Calculated properties

CaSnWO6 (P312) / LDA / bulk elastic modulus: 108 GPa
Y4Te3SeS3 (C2) / AK13 / average high-frequency dielectric constant: 6.721 / orientationally averaged refractive index in the long-wavelength limit: 2.593
Rb2Sb2SSe3 (P1) / r2SCAN / static k value: 16
In2AlP2As (I-4m2) / HSE06 / calculated smallest direct gap: 1.695 eV
Ca2Os2Ge2C (C2/m) / vdW-DF3-opt2 / electronic density of states near the Fermi level (within about 0.2 eV): 0.351 states/eV per atom
BaSrBiInS5 (Cmc21) / AM05 (remark: doubtful: it includes the strain energy of another functional's geometry) / enthalpy of mixing ΔH_mix from the Cmc21 end members Ba2BiInS5 and Sr2BiInS5: 1.502 meV/atom
Ga2In3As3Sb2 (Imm2) / PBEsol / min. optical phonon freq. at Γ (imag. as negative): 29.89 1/cm
PbSe (P63mc) / LDA / average volume per atom: 29 A^3/atom [expt.: PbSe (Fm-3m): volume 28.67 Å³/atom (298 K, diffraction)]
Ba2SrO3 (Immm), +1.5% strain applied along the [010] axis / PBEsol / E_strained − E_unstrained: 1.516 meV/atom / axial stress under uniaxial loading (tensile positive): 1.631 GPa
AuCu5 (P-62m), on the lattice of AuZn5 / PET-OMat-S (machine-learned potential) (remark: without LO-TO splitting) / maximum zone-center phonon frequency (no LO-TO splitting): 130 1/cm
kesterite Cu2ZnSnSe4 (I-4), +1% biaxial strain in the (100) plane / vdW-DF3-opt1 / E_strained − E_unstrained: 0.871 meV/atom / half-trace of the in-plane stress tensor (compression negative): 0.647 GPa
MgCaO2 (Pmmn), keeping the MgCdO2 lattice / PBEsol / calculated bandgap: 4.3 eV
orthorhombic BeSiN2 (Pna21), +1.6% biaxial strain in the (001) plane / PET-OMat-S (machine-learned potential) / average volume per atom: 9 A^3/atom [expt.: unstrained BeSiN2 (Pna21): volume 8.36 Å³/atom (diffraction)]
BeTe (F-43m), -2.25% uniaxial strain along [110], other dimensions held / HSE06 / min. optical phonon freq. at Γ (imag. as negative): 482.4 1/cm
MgVRu2 (P4/mmm) / r2SCAN / ρλ figure of merit for basal-plane transport: 8.430 10⁻¹⁶ Ω m² / out-of-plane (c-axis) ρλ product: 16.41 10⁻¹⁶ Ω m²
zinc(II) sulfide (P3m1), biaxially strained by +1% in the (10-10) plane / Stillinger-Weber (force field) (remark: without LO-TO splitting) / maximum zone-center phonon frequency (no LO-TO splitting): 471 1/cm [expt.: unstrained ZnS (F-43m): highest zone-centre phonon 276.9 cm⁻¹ (inelastic neutron scattering at room temperature)]
Mo2TiTe6 (C2/m) / r²SCAN+rVV10 / calculated bandgap: 0.0 eV
NaRhBr6 (R-3) / PBEsol / average volume per atom: 26 A^3/atom
ZrCuSn (P6_3/mmc) / PBEsol / formation enthalpy: -0.4 eV/atom
Cs2Na2TiTe4 (C222) / v2-sregTM / calculated bandgap: 1.5 eV
Al3PAsSb (Cm), P = 0.5 GPa / PBEsol / calculated bandgap: 0.7 eV
MnZnSe2 (R-3m) / MACE-MPA-0 (machine-learned potential) (remark: not the ground state) / min. optical phonon freq. at Γ (imag. as negative): 60.77 1/cm
KLiS (P4/nmm), keeping the RbLiS lattice / PBE0@PBE / calculated bandgap: 4.5 eV
AuCd4 (I4/mmm) / PBEsol / electronic density of states near the Fermi level (within about 0.2 eV): 0.281 states/eV per atom